hybrid DFT (HSE06) predicts that D03 Fe3Ga (at p = 4 GPa) has a lowest q = 0 optical phonon frequency ν_opt (minus sign if imaginary) of 185.3 cm^-1.
DFT (r2SCAN) predicts that Ta7Mo (space group No. 123) has an electronic density of states near the Fermi level (within about 0.2 eV) of 1.174 states/eV per atom.
DFT (r2SCAN) predicts that HfAgGa (space group No. 187) has a calculated density of 11.06 g cm⁻³, a mean distance to the closest neighbouring atom of 2.722 Å, a lattice parameter a of 4.468 Å, a unit-cell parameter c of 3.092 Å and a ⟨d⟩ from the Ga site to its 3 NNs of 2.580 Å.
PBEsol+DMFT predicts that TiNbSi (space group No. 107) has a calculated bandgap energy of 0.00 eV.
DFT (r2SCAN) predicts that TiPtHg (space group No. 129) (remark: without LO-TO splitting) has a top zone-centre optical mode of 257 cm^-1.
DFT-LDA gives ZrCoZn (space group No. 63) (uniaxial [001] strain of +1.6%, laterally clamped) an electronic density of states near the Fermi level (within about 0.2 eV) of 0.591 states/eV per atom, a strain energy per atom of 2.800 meV atom⁻¹ and a uniaxial stress (+ tensile, − compressive) of 3.760 GPa.
PET-MAD-S 1.6 (machine-learned potential) predicts that Cu3TaS3Te (space group No. 160) ([0001]–[1-100] shear strain: +1.12%) has a strain energy per atom of 0.255 meV atom⁻¹ and a stress in shear of 0.343 GPa.
rVV10 predicts that solid hydrogen peroxide (HO) (space group P41212) (at 4 GPa) (remark: without LO-TO splitting) has a top zone-centre optical mode of 3132 cm^-1.
OFR2 gives ordered In0.5Ga0.5Sb (space group No. 129) an electronic density of states near the Fermi level (within about 0.4 eV) of 0.388 states/eV per atom.
r2SCAN+D3(BJ) gives ordered GaTe0.25Se0.25S0.5 (space group No. 8) a volume of 24.9 Å^3/atom.
MACE-MPA-0 (machine-learned potential) gives InAl3Sb2As2 (space group Cm) a θD from the mean sound velocity of 253.8 K.
evGW@r2SCAN predicts that Ca2ICl3 (space group Cm) has a calculated lowest direct bandgap of 7.494 eV.
TASK predicts that rock-salt HgSe (space group No. 225) has an electronic density of states near the Fermi level (within about 0.4 eV) of 0.452 states/eV per atom.
DFT (PBEsol) predicts that ordered YZrIr2Al0.5Ga0.5 (space group No. 21) has a volume of 19.4 Å^3/atom.
DFT-LDA predicts that Ca2AuSb (space group No. 225) has a volume of 24.3 Å^3/atom.
hybrid DFT (HSE06) gives Ru2NiAl3 (space group No. 164) an electronic density of states near the Fermi level (within about 0.2 eV) of 0.182 states/eV per atom.
SOGGA predicts that Sc2YAl2N5 (space group No. 160) (+3% equibiaxial strain in (0001)) has a strain energy per atom of 27.11 meV atom⁻¹ and an average in-plane normal stress (+ tensile, − compressive) of 13.20 GPa.
DFT-LDA gives Zr2PdAl3 (space group No. 166) (under uniaxial strain of -1.5% in the [1-100] direction) an electronic density of states near the Fermi level (within about 0.2 eV) of 1.012 states/eV per atom.
PET-MAD-S 1.6 (machine-learned potential) gives CaHgCl2 (space group R-3m) a Voigt–Reuss–Hill shear modulus of 3.72 GPa, a polycrystalline Young's modulus (Hill) of 9.31 GPa, a C11 of 27.56 GPa, a C12 of 5.65 GPa, a C13 of 1.59 GPa and a C33 of 4.29 GPa.
HSEsol+SOC predicts that LiCu3TiTe4 (space group P-43m) (+1.5% biaxial strain in the (111) plane) has a calculated bandgap energy of 1.65 eV. As measured, unstrained LiCu3TiTe4 (P-43m) has a band gap of 1.34 eV (powder, diffuse reflectance).
hybrid DFT (HSE06) predicts that AgHg2AlTe4 (space group I-42m) (at 1.5 GPa) has a lattice parameter a of 6.407 Å, a unit-cell parameter c of 12.46 Å, a calculated density of 6.794 g cm⁻³ and a mean distance to the closest neighbouring atom of 2.682 Å.
PET-OMat-S (machine-learned potential) predicts that RbPbSbCl6 (space group No. 149) (remark: without LO-TO splitting) has a top zone-centre optical mode of 233 cm^-1.
DFT (r2SCAN) gives GaBAs2 (space group No. 115) (remark: doubtful: two programs disagree under PBEsol) a lattice thermal conductivity κL along c at 300 K of 49.30 W/(m K).
hybrid DFT (HSE06) predicts that Cd3SSe2 (space group No. 156) has a volume of 27.8 Å^3/atom.
BEEF-vdW predicts that La2ZnIn3 (space group No. 8) (remark: doubtful: it includes the strain energy of another functional's geometry) has an enthalpy of formation of -0.44 eV atom⁻¹.
DFT (r2SCAN) gives SrLu2O4 (space group No. 227) (at the lattice parameters of CaLu2O4) a mean distance to the closest neighbouring atom of 2.224 Å and a ⟨d⟩ from the Sr site to its 4 NNs of 2.318 Å.
DFT (r2SCAN) predicts that SrInClBr2 (space group No. 11) (-1.2% equibiaxial strain in (001)) has a volume of 34.1 Å^3/atom.
PET-OMat-S (machine-learned potential) predicts that InGa2PSb2 (space group No. 156) has a volume of 29.0 Å^3/atom.
DFT (PBEsol) predicts that Na3PSe3S (space group R3m) has a directionally averaged hole effective mass (harmonic mean) of 0.707 m₀, a Voigt–Reuss–Hill shear modulus of 8.92 GPa, a polycrystalline Young's modulus (Hill) of 23.71 GPa and a polycrystalline longitudinal sound velocity of 3.248 km/s.
DFT (PBEsol) predicts that NaIrS2 (space group No. 160) (remark: doubtful) has a mean clamped-ion dielectric constant of 10.13 and a long-wavelength index of refraction (isotropic average) of 3.183.
DFT-LDA gives CaHfSi2O7 (space group No. 5) a calculated bandgap energy of 4.99 eV.
r2SCAN+SOC gives cubic BaFeO3 (at p = 6 GPa) a magnetic moment per atom of 0.79 μB/atom. Measurements on BaFeO3 (cubic perovskite, Pm-3m) at ambient pressure find a saturation moment per atom of 0.7 μB (powder, in a saturating field, magnetisation).